Simulation summary

With r²SCAN, we obtain for B82 Ni2In (at 6 GPa) a volume strain εV of -3.479 %.

Calculations on orthorhombic TaCoIr [Imma] with SevenNet-l3i5 (machine-learned potential) yield a B0 of 303 GPa.

Calculations on ZrSnS2Se2 [Cm] with r²SCAN+rVV10 (remark: doubtful: the gap is so narrow that the bands may be crossed or inverted) yield a calculated minimum direct band gap of 0.553 eV.

With HSEsol, we obtain for cubic MnAl [Pm-3m] a largest local magnetic moment (spin contribution) of 3.497 μB. Measurements on MnAl (τ, P4/mmm) find an ordered moment of 1.94 μB (for Mn).

Calculations on 4H-Si [P63/mmc] with TPSS yield a volume of 20.2 Å³ per atom. When Si (Fd-3m) is measured, the volume is 20.02 Å³/atom (300 K, diffraction).

Calculations on tetragonal CoCuAl2 [P4/mmm] with PBE yield a volumetric mass density of 5.861 g/cm³, a mean NN distance of 2.505 Å, a length of lattice vector a of 2.884 Å, a unit cell dimension c of 6.009 Å and an average Cu-site bond length (8 nearest neighbors) of 2.594 Å.

Calculations on tetragonal ZrS2 [I4_1/amd] with GFN1-xTB (tight binding) yield a relative energy vs. the P42/nmc polymorph of -16.47 meV/atom.

Calculations on Au3Cu [Pm-3m] (+1% uniaxial strain along [001]) with WC (remark: doubtful) yield an average DOS within approximately ±0.2 eV of the Fermi level of 0.330 states/eV per atom.

With GFN1-xTB (tight binding), we obtain for triclinic AlGaAs2 [P1] a ΔE vs. P3m1 order of -3.149 meV/atom.

Calculations on a free-standing 2D crystal of TaSe2 with PBEsol (remark: without LO-TO splitting) yield a highest optical phonon frequency at Γ of 268 cm^-1.

With r²SCAN+rVV10, we obtain for fcc Ru a C44 of 261.8 GPa, a ν_VRH of 0.259, an aggregate compressional wave velocity VP of 6.971 km s⁻¹, a transverse elastic wave velocity in the polycrystal of 3.977 km s⁻¹ and a Debye temperature ΘD from the average sound velocity of 552.2 K. As measured, Ru (hcp, P63/mmc) has a Poisson's ratio of 0.25, a longitudinal speed of sound of 6530 m/s (293 K) and a transverse speed of sound of 3740 m/s, or 3.74 km/s. As measured, Ru (hexagonal, P63/mmc) has a Debye temperature of 600 K (approximate).

Calculations on tetragonal MgCd4Se5 [I-4m2] with PBEsol yield a volume of 27.8 Å³ per atom.

Calculations on monoclinic Ti3NiSi4 [Pm] (+0.75% uniaxial strain along [001]) with PBE yield a volume of 14.3 Å³ per atom.

With r²SCAN, we obtain for trigonal TaW2MoN4 [P-3m1] a calculated energy band gap of 0.00 eV.

With PBE, we obtain for rhombohedral ZrSiS4 [R-3m] (remark: doubtful: it includes the strain energy of another functional's geometry) a formation enthalpy of -0.55 eV/atom.

With PW91, we obtain for monoclinic SiSn [Cm] (+3% shear strain between [100] and [010]) a strain energy Es of 2.360 meV/atom and a shear stress τ of 0.932 GPa.

With MACE-MPA-0 (machine-learned potential), we obtain for tetragonal SrPbHf2O6 [P4_2/mcm] a volume of 14.1 Å³ per atom.

Calculations on tetragonal SrCdBiF [P4/nmm] with PBEsol yield an average electron effective mass of 0.07 m0.

With PBE, we obtain for CrNbO4 [Cmmm] a net magnetic moment μ of 0.50 Bohr magnetons per atom.

Calculations on CdCr2S4 thiospinel (spins alternating (001) planes) with PBEsol+U yield a net magnetic moment μ of 0.00 Bohr magnetons per atom. Experimentally, CdCr2S4 (spinel, Fd-3m) has a saturation moment per atom of 0.843 μB.

Calculations on trigonal AlGaP2 [P3m1] (-2% biaxial strain in the (0001) plane) with PET-MAD-S 1.6 (machine-learned potential) yield a volume of 19.8 Å³ per atom.

With PBE, we obtain for cubic Fe3In [Pm-3m] a C12 of 133.8 GPa, a C44 of 105.1 GPa, a largest local magnetic moment (spin contribution) of 2.416 μB and a ν_VRH of 0.331.

With PBE, we obtain for rhombohedral BiRuLa2O6 [R3] (at 2.5 GPa) (remark: doubtful: the cells may differ in a second way, such as a distortion that only some of them made, so their differences needn't come from the stated change) a volume strain εV of -4.337 %.

Calculations on trigonal W2SeTe3 [P-3m1] with PBE (remark: doubtful: it includes the strain energy of another functional's geometry) yield a formation enthalpy of -0.07 eV/atom.